Q: What does DFT-HSE06 give for NaTbHf2O6 (space group Imm2) (remark: 4f levels left out)?
A: The computed least direct gap is 5.94 eV.

Q: What does DFT-HSE06 give for boron trioxide (B₂O₃) (space group #152)?
A: The computed least direct gap is 8.45 eV.

In experiments on Cu2SiS3 (Cc), the band gap is 2.56 eV (powder) and the density is 3.63 g/cm³ (low-temperature).
Q: What does r2SCANh give for monoclinic Cu₂SiS₃?
A: The computed least direct gap is 2.39 eV, the density is 3.98 g/cm³ and the energy above competing phases is -15 meV/atom.

Q: What does r2SCAN0 give for BeHB2O4(OH) (space group P1)?
A: The computed least direct gap is 8.46 eV, the density is 2.10 g/cm³ and the energy above competing phases is 97 meV/atom.

As measured, SrZn2Sb2 (P-3m1) has a band gap of 0.27 eV (polycrystal, thermal gap from the Seebeck maximum).
Task: estimate the DFT-HSE06 result for SrZn₂Sb₂ (strontium zinc antimonide) (space group #62).
Answer: computed least direct gap 0.64 eV

Task: estimate the r2SCAN0 result for K2LiLuF6 (space group Fm-3m).
Answer: computed least direct gap 10.27 eV, density 4.38 g/cm³ and energy above competing phases 44 meV/atom

Q: What does DFT-HSE06 give for Cs2RbBe2TaO6 (space group P-3m1)?
A: The computed least direct gap is 4.65 eV, the density is 5.64 g/cm³ and the energy above competing phases is 139 meV/atom.

Q: What does DFT-PBE give for BaZn(SeO₃)₂ (space group #148)?
A: The computed least direct gap is 4.30 eV.